{"formula": "tetragonal BiZr₈", "sg": "I4/mmm", "xc": "r²SCAN", "net magnetic moment [μB/atom]": 0.00}
{"formula": "triclinic Fe₉O₁₀", "sg": "P-1", "xc": "r²SCAN+U", "net magnetic moment [μB/atom]": 0.32}
{"formula": "low carnegieite (AlNaSiO₄)", "xc": "r²SCAN+rVV10", "density [g/cm³]": 2.58, "energy above competing phases [meV/atom]": -3, "cohesive energy [eV/atom]": 6.01, "experimental value": "AlNaSiO4 (nepheline, hexagonal, P63): density = 2.619 g/cm³"}
{"formula": "BaW2O6", "sg": "C2/m", "case": "(112) surface", "xc": "r²SCAN", "surface energy [J/m2]": 0.74}
{"formula": "monoclinic MoTi₂C₂", "sg": "C2/m", "xc": "r²SCAN", "volume [Å³/atom]": 11.8}
{"formula": "triclinic ordered CuIn₀.₅Al₀.₅Se₀.₅S₁.₅", "sg": "P1", "xc": "r²SCAN", "density [g/cm³]": 4.49, "energy above competing phases [meV/atom]": 25, "cohesive energy [eV/atom]": 3.91}
{"formula": "anti-Ruddlesden–Popper Ba₄As₂O", "sg": "I4/mmm", "xc": "r²SCAN", "calculated band gap [eV]": 0.99}
{"formula": "rhombohedral Co₁₀Ba₃O₁₇", "sg": "R-3m", "xc": "r²SCAN", "volume [Å³/atom]": 11.1, "experimental value": "volume = 11.20 Å³/atom (296 K, diffraction)"}
{"formula": "trigonal CaMg₂P₂O₈", "sg": "P-3", "xc": "HSE06", "calculated band gap [eV]": 6.82}
{"formula": "tetragonal GaCd₂AgSe₄", "sg": "I-42m", "xc": "HSE06", "calculated least direct gap [eV]": 1.44, "experimental value": "GaCd2AgSe4 (Pmn21): band gap = 1.7 eV (293 K, optical absorption edge)"}
{"formula": "CuZnW2O8", "sg": "P1", "xc": "r²SCAN+U", "formation energy [eV/atom]": -1.91}
{"formula": "(102)-oriented orthorhombic OsCe₃Si surface", "sg": "Fmmm", "xc": "r²SCAN", "surface energy [J/m2]": 1.02}
{"formula": "tetragonal Ni₂TlS₂", "sg": "I4/mmm", "xc": "GGA-PBEsol", "net magnetic moment [μB/atom]": 0.00}
{"formula": "monoclinic Mg₂B₂O₅", "sg": "P2₁/c", "xc": "diffusion Monte Carlo on cohesion (with LDA's fixed nodes, against r²SCAN)", "correction by diffusion Monte Carlo to the cohesive energy [eV per atom]": -0.07}
{"formula": "tetragonal Al₃FeMn₂", "sg": "P4/mmm", "xc": "GGA-PBEsol", "density [g/cm³]": 5.60, "energy above competing phases [meV/atom]": 56, "states at Fermi level [per eV per atom]": 0.58}
{"formula": "trigonal Mn₂CuO₆", "sg": "P-31m", "xc": "r²SCAN+U+rVV10", "largest atomic moment [μB]": 2.51, "magnetisation [T]": 0.42, "size of the spin polarisation at Fermi level [%]": 100, "lead of parallel spins over the best other order [meV per magnetic atom]": -75}